CuBSSe (I212121), As_S center, 1 in 8 by MS1 => total spin magnetic moment of the cell 1 μ_B, highest spin moment of any atom 0.179 μ_B
magnesium cadmium mercury sulfide (Mg2Cd3HgS6) (Cm) by DD-r2SCANH => calculated largest eigenvalue gap in the neighborhood of the Fermi level 2.936 eV, calculated occupied-unoccupied gap 2.936 eV
mercury vanadium oxide (HgVO3) (P-1) by rev-vdW-DF2 => isotropic shear modulus μ (Hill approximation) 16.70 GPa, VRH-averaged elastic modulus E 43.95 GPa, ν (Hill average) 0.316
lanthanum bismuth indium oxide (La3BiIn4O12) (Pm) by r²SCAN => mean atomic volume 14.0 Å3/atom
tetragonal perovskite TiSnO3, Al_Sn center, 25% Al by LDA => calculated largest eigenvalue gap in the neighborhood of the Fermi level 1.549 eV, calculated occupied-unoccupied gap 0.000 eV [experimental value: undoped TiSnO3 (R-3): band gap 1.82 eV (powder, diffuse reflectance)]
hafnium tantalum molybdenum carbide (HfTa2MoC3) (R3m), Pb_Ta center (site 1 of 2), 1 in 8 by GGA-PBEsol => substitutional energy 3.34 eV
tantalum niobium chromium boride (TaNbCr2B4) (Cm) by TASK => DOS near E_F (about ±0.4 eV) 0.460 states/eV per atom
hafnium tantalum niobium carbide (HfTa4Nb2C7) (C2/m), V_Ta^{×} center (site 2 of 2), 28-atom cell, from the pure elements by r2SCAN-L (remark: doubtful: it includes the strain energy of another functional's geometry) => formation enthalpy 4.00 eV